Within DFT-PBEsol, Cu$_{2}$SnSeTe$_{2}$ (space group Cmc2$_{1}$) is found to have a formation energy of -0.13 eV per atom.

LaSn (space group Pm-3m) was studied in DFT-HSE06, where its calculated band gap equals 0.00 eV.

PbS$_{3}$ (space group P2$_{1}$/m) was studied in DFT-HSE06, where its calculated band gap equals 0.56 eV.

Within AM05, Na$_{3}$TaSe$_{4}$ (space group I$\bar{4}$2m) (remark: doubtful: it includes the strain energy of another functional's geometry) is found to have a formation energy of -0.89 eV per atom.

LTO La$_{2}$CuO$_{4}$ (uniaxial strain ε = +3% along [010]) was studied in vdW-DF3-opt2, where its density of states within about 0.4 eV of the Fermi level equals 0.134 states/eV per atom.

NaAgI$_{6}$ (space group P$\bar{1}$) (-0.75% equibiaxial strain in (001)) was studied in DFT-HSE06, where its volume equals 46.3 Å³ per atom.

C$_{11}$H$_{20}$N$_{2}$O$_{3}$ (space group P1) (at 2 gigapascals) was studied in rVV10 (remark: doubtful: the cell isn't fully relaxed), where its hole mass (harmonic mean over directions) equals 4.215 m_e.

FeRhPd$_{2}$ (space group P4/mmm) (parallel spins) was studied in DFT (LDA), where its volume equals 13.3 Å³ per atom.

Within MACE-MPA-0 (machine-learned potential), InBiSi2O7 (space group C2) is found to have a lowest optical phonon at the zone centre (negative if imaginary) of 73.10 cm⁻¹.

Within DFT (LDA), CuAu-ordered CuGaS2 (space group P-4m2) is found to have a lowest optical phonon at the zone centre (negative if imaginary) of 90.57 cm⁻¹.

Within DFT-PBEsol, V$_{5}$Pd$_{7}$ (space group C2/m) is found to have a lattice constant a of 8.586 Å, a lattice constant b of 3.786 Å, a lattice constant c of 10.75 Å, a density of 10.03 g/cm³, a mean distance to the nearest neighbour of 2.627 Å and a β of the conventional cell of 108.7 °.

W$_{8}$Pt (space group I4/mmm) (at 16 gigapascals) was studied in DFT-r2SCAN, where its volume equals 15.3 Å³ per atom.

Within PET-OMat-S (machine-learned potential), Ca$_{2}$NCl (space group R$\bar{3}$m) (applied [1$\bar{1}$00]–[11$\bar{2}$0] shear of +1.5%) is found to have an energy relative to the unstrained cell of 0.618 meV/atom and a shear stress of 0.676 GPa.

In experiments on Fe3N (P6322), the volume is 10.58 Å³/atom (diffraction). Within SevenNet-0 (machine-learned potential), Fe3N (space group P6322) is found to have a volume of 10.1 Å³ per atom.

BaZrTiO$_{5}$ (space group C2/c) (lattice fixed to that of BaZrGeO$_{5}$) was studied in DFT-r2SCAN, where its median energy of the optical transitions equals 8.286 eV.

Pd$_{7}$Pb (space group Fm$\bar{3}$m) was studied in mBEEF, where its volume equals 15.6 Å³ per atom.

Ti$_{4}$SnC$_{2}$Se (space group P$\bar{6}$m2) (at 10 gigapascals) was studied in SCAN, where its calculated band gap equals 0.00 eV.

Within DFT-r2SCAN, Ag$_{3}$In (space group I4/mmm) (uniaxial strain ε = -1.6% along [001]) is found to have a lattice constant a of 4.241 Å, a lattice constant c of 8.157 Å, a density of 9.925 g/cm³, a mean distance to the nearest neighbour of 2.942 Å, a shortest distance from In to its first shell of neighbours of 2.942 Å and a longest distance from In to its first shell of neighbours of 2.999 Å.

In experiments on ZrS2 (P-3m1), the bulk modulus is 32.7 GPa (powder, synchrotron XRD without pressure medium). 1T-ZrS2 (space group P-3m1) was studied in DFT (LDA), where its bulk modulus equals 46 GPa.

Within HISS, Ti$_{5}$Al$_{2}$C$_{3}$ MAX phase (uniaxial strain ε = +2% along [11$\bar{2}$0]) is found to have a volume of 13.0 Å³ per atom.

MnWB (space group P4/mbm) was studied in DFT-HSE06 (remark: doubtful), where its volume equals 12.2 Å³ per atom.

C$_{7}$H$_{3}$IN$_{4}$ (space group P2$_{1}$) was studied in HISS (remark: doubtful), where its mean electron effective mass equals 7.54 electron masses.

Within SevenNet-l3i5 (machine-learned potential), HgTaNi2 (space group P4/mmm, #123) is found to have a formation energy of -0.07 eV per atom.

Hg$_{5}$ZnS$_{4}$Te$_{2}$ (space group P3m1) was studied in DFT-PBEsol, where its density equals 7.366 g/cm³, its mean distance to the nearest neighbour equals 2.555 Å, its lattice constant a equals 4.237 Å, its lattice constant c equals 21.05 Å and its mean distance from the Hg site to its 4 nearest neighbours equals 2.646 Å.

Within DFT (LDA), ZnP$_{2}$ (space group R3m) (-0.5% equibiaxial strain in (11$\bar{2}$0)) is found to have a density of states within about 0.2 eV of the Fermi level of 0.319 states/eV per atom, a mean Fermi velocity of 9.516 10⁵ m/s, an energy relative to the unstrained cell of 0.431 meV/atom and a mean in-plane stress, positive in tension of -0.950 GPa.

Within DFT-HSE06, MgCd$_{5}$Te$_{6}$ (space group C222) is found to have a calculated band gap of 1.78 eV.

CsAuO (space group I4/mmm) was studied in PET-OMAD-S (machine-learned potential), where its bulk modulus equals 26 GPa.

Within DFT-r2SCAN, CdAl2Te4 (space group P-42m) is found to have an elastic constant C33 of 45.76 GPa, an elastic constant C44 of 20.51 GPa, a Poisson's ratio (Hill average) of 0.281, a longitudinal speed of sound in a polycrystal of 3.427 km/s, a transverse speed of sound in a polycrystal of 1.890 km/s and an elastic Debye temperature of 195.7 K.

Within SevenNet-0 (machine-learned potential), ordered Cd$_{0.75}$Hg$_{0.25}$S$_{0.5}$Se$_{0.5}$ (space group R3m) is found to have a volume of 28.3 Å³ per atom.

Within TM, Nb$_{2}$Ru$_{3}$Mo$_{4}$ (space group P$\bar{3}$m1) (remark: doubtful: it includes the strain energy of another functional's geometry) is found to have a formation energy of 0.09 eV per atom.

Within DFT-r2SCAN, K$_{2}$Pd (space group P6/mmm) is found to have a formation energy of 0.23 eV per atom.

Within BEEF-vdW, VZr$_{5}$C$_{6}$ (space group C2/m) is found to have a density of states within about 0.4 eV of the Fermi level of 0.293 states/eV per atom.